Simulation summary

Within DFT-HSE06, ordered Cs0.375Rb0.625H (R-3m) is found to have a calculated min. direct gap of 3.19 eV and a calculated fundamental gap including spin–orbit effects of 3.19 eV.
Within DFT-HSE06, FrInH4 (I41/amd) is found to have a calculated min. direct gap of 5.30 eV, a calculated fundamental gap including spin–orbit effects of 5.05 eV and a calculated direct gap E_g,dir with spin-orbit coupling included of 5.22 eV.
Within DFT-r2SCAN, Li3AgZr2S6 (lithium silver zirconium sulfide) (C2/m) is found to have a calculated min. direct gap of 0.81 eV.
Within DFT-HSE06, SeS2 (C2) is found to have a calculated min. direct gap of 2.31 eV and a calculated fundamental gap including spin–orbit effects of 2.12 eV.
Within DFT-r2SCAN, FeRh2Se4 (iron rhodium selenide) (C2/m) is found to have a calculated min. direct gap of 0.29 eV.
AcMnAsO6 (P312) was studied in r2SCAN+U, where its calculated min. direct gap equals 3.10 eV and its calculated fundamental gap including spin–orbit effects equals 2.99 eV.
Within DFT-HSE06, MgHfPd2Sb2 (magnesium hafnium palladium antimonide) (I-42d) is found to have a calculated min. direct gap of 0.52 eV, a calculated fundamental gap including spin–orbit effects of 0.45 eV and a calculated direct gap E_g,dir with spin-orbit coupling included of 0.52 eV.
Within DFT-HSE06, GaPH4Cl4 (I41/a) is found to have a calculated min. direct gap of 5.94 eV and a calculated fundamental gap including spin–orbit effects of 5.89 eV.
Within DFT-HSE06, NiN2Se2 (C2/m) is found to have a calculated min. direct gap of 1.16 eV, a calculated fundamental gap including spin–orbit effects of 0.30 eV and a calculated direct gap E_g,dir with spin-orbit coupling included of 1.12 eV.
AgCaSbTe3 (P21/m) was studied in DFT-HSE06, where its calculated min. direct gap equals 1.34 eV, its calculated fundamental gap including spin–orbit effects equals 0.96 eV and its calculated direct gap E_g,dir with spin-orbit coupling included equals 1.02 eV.
Within DFT-HSE06, CdPt3O6 (Cmmm) is found to have a calculated min. direct gap of 1.21 eV, a calculated fundamental gap including spin–orbit effects of 1.11 eV and a calculated direct gap E_g,dir with spin-orbit coupling included of 1.13 eV.
BaAl2S4 (barium aluminum sulfide) (I422) was studied in DFT-HSE06, where its calculated min. direct gap equals 4.94 eV and its calculated fundamental gap including spin–orbit effects equals 4.93 eV. In experiments on BaAl2S4 (cubic, Pa-3), the band gap is 4.1 eV.
Within DFT-HSE06, C10H6CoN6NaO8 (P-1) is found to have a calculated min. direct gap of 3.76 eV and a calculated fundamental gap including spin–orbit effects of 3.72 eV.
RbErS2 (rubidium erbium sulfide) (R-3m) was studied in DFT-HSE06 (remark: 4f levels left out), where its calculated min. direct gap equals 4.03 eV.
CsZn2InCl8 (cesium zinc indium chloride) (R-3) was studied in DFT-HSE06, where its calculated min. direct gap equals 3.99 eV and its calculated fundamental gap including spin–orbit effects equals 3.91 eV.
Within DFT-HSE06, NaBa4F10 (sodium barium fluoride) (C2/m) is found to have a calculated min. direct gap of 3.58 eV.
CsTl2NpCl6 (cesium thallium neptunium chloride) (P21/c) was studied in r2SCAN+U, where its calculated min. direct gap equals 2.82 eV and its calculated fundamental gap including spin–orbit effects equals 2.35 eV.
Within DFT-HSE06, Hf3GeO8 (P-43m) is found to have a calculated min. direct gap of 6.14 eV, a calculated fundamental gap including spin–orbit effects of 6.10 eV and a calculated direct gap E_g,dir with spin-orbit coupling included of 6.13 eV.
Within DFT-HSE06, BiGd3O4Cl4 (Amm2) is found to have a calculated min. direct gap of 5.34 eV and a calculated fundamental gap including spin–orbit effects of 4.94 eV.
C20H8S2 (P21/c) was studied in DFT-HSE06, where its calculated min. direct gap equals 2.44 eV and its calculated fundamental gap including spin–orbit effects equals 2.44 eV.
Within DFT-HSE06, TeSe2 (P1) is found to have a calculated min. direct gap of 1.74 eV, a calculated fundamental gap including spin–orbit effects of 1.46 eV and a calculated direct gap E_g,dir with spin-orbit coupling included of 1.62 eV.
Within DFT-HSE06, Fr2Cd2S3 (francium cadmium sulfide) (C2/m) is found to have a calculated min. direct gap of 2.24 eV, a calculated fundamental gap including spin–orbit effects of 2.20 eV and a calculated direct gap E_g,dir with spin-orbit coupling included of 2.20 eV.
Rb2LaScS4 (P2/m) was studied in DFT-HSE06, where its calculated min. direct gap equals 2.97 eV and its calculated fundamental gap including spin–orbit effects equals 2.95 eV.
Within r2SCAN+rVV10, Na3CaEu2BiSb2 (Amm2) is found to have a calculated min. direct gap of 0.20 eV and a calculated fundamental gap including spin–orbit effects of 0.09 eV.
Within DFT-HSE06, ordered CdTe0.5Se0.5 (P-4m2) is found to have a calculated min. direct gap of 1.35 eV, a calculated fundamental gap including spin–orbit effects of 1.11 eV and a calculated direct gap E_g,dir with spin-orbit coupling included of 1.11 eV.
Within DFT-HSE06, RbSc(SeO3)2 (P63mc) is found to have a calculated min. direct gap of 5.95 eV and a calculated fundamental gap including spin–orbit effects of 5.93 eV. In experiments on it, the optical gap is 4.9 eV (298 K, UV-vis diffuse reflectance).
Within DFT-HSE06, MnCaOS (Cmc21) is found to have a calculated min. direct gap of 3.80 eV.
H2S (I41/acd) was studied in DFT-HSE06, where its calculated min. direct gap equals 4.58 eV and its calculated fundamental gap including spin–orbit effects equals 4.44 eV.
Within DFT-HSE06, EuGeB2O6 (R-3) is found to have a calculated min. direct gap of 2.43 eV.
Na3Tl3ZnBr8 (sodium thallium zinc bromide) (R-3m) was studied in r2SCAN+rVV10, where its calculated min. direct gap equals 3.42 eV and its calculated fundamental gap including spin–orbit effects equals 2.82 eV.
Within r2SCAN+rVV10, Am2RaSi2S8 (Cc) is found to have a calculated min. direct gap of 0.21 eV and a calculated fundamental gap including spin–orbit effects of 0.18 eV.
Within GW (G0W0 from r2SCAN), SbO5P (C2/c) is found to have a calculated min. direct gap of 6.05 eV, a quasiparticle residue at the top of the valence band of 0.78, a quasiparticle residue at the bottom of the conduction band of 0.84, a calculated fundamental gap including spin–orbit effects of 6.02 eV and a calculated direct gap E_g,dir with spin-orbit coupling included of 6.06 eV.